Calculated properties

r2SCAN gives tetragonal CuTlGeS₄ (space group I4̄) a lowest zone-centre optic mode frequency (negative when imaginary) of 67.51 cm^-1.
PET-MAD-S 1.6 (machine-learned potential) gives monoclinic Rb₂SrSn₂Se₄ (space group C2/m) a volume per atom of 33.4 Å³ per atom.
PET-OMAD-S (machine-learned potential) gives rhombohedral Pb₂CGe (space group R3m) a G_Hill of 20.11 GPa, a VRH-averaged elastic modulus E of 53.66 GPa, an elastic stiffness c11 of 74.99 GPa, an elastic stiffness c12 of 37.14 GPa, an elastic stiffness c13 of 41.32 GPa and an elastic stiffness c33 of 100.9 GPa.
PBEsol+DMFT gives Ca3LaFe4C4 (space group I4mm) a maximum long-time d-shell magnetic moment in the paramagnetic phase of 0.211 μB, a maximum instantaneous local moment of a d shell of 1.695 μB and a quasiparticle mass enhancement of 1.183.
r2SCAN predicts that orthorhombic GeSi₇ (space group Pmm2) (under uniaxial strain of +3% in the [001] direction) has a volume per atom of 20.7 Å³ per atom.
r2SCAN predicts that trigonal BeZnSeTe (space group P3m1) (external pressure of 0.5 GPa) has a volume per atom of 22.5 Å³ per atom.
PBEsol gives rhombohedral BeCd₂ZnTe₄ (space group R3m) (remark: without LO-TO splitting) a top zone-centre optical mode of 465 cm^-1.
PET-OMAD-S (machine-learned potential) predicts that Ruddlesden-Popper Sr₂TiO₄ (space group I4/mmm) (+0.5% (110) biaxial strain) has a volume per atom of 13.5 Å³ per atom. When unstrained Sr2TiO4 (I4/mmm) is measured, the volume is 13.58 Å³/atom (diffraction).
PBEsol predicts that cubic RbTaO₃ (space group Pm3̄m) (at the lattice parameters of KTaO₃) (remark: doubtful: two programs disagree under PBEsol) has a static k value of 216.3. Experiment gives unstrained RbTaO3 (Pm-3m) a static permittivity of 1500 (300 K, LCR meter).
MS2 predicts that cubic Ni₂PbO₄ (space group Fd3̄m) (remark: doubtful: it includes the strain energy of another functional's geometry) has a formation energy of -1.12 eV per atom.
r2SCAN gives MgSc2Pd3 (space group P4/mmm) (+3.6% uniaxial strain along [110], other dimensions held) (remark: doubtful) a D(E) averaged from about 0.2 eV below to about 0.2 eV above EF of 0.471 states/eV per atom.
DSH predicts that tetragonal K₂Ba₂BiSb (space group P4̄m2) (-0.75% (100) biaxial strain) has a calculated energy gap of 1.89 eV.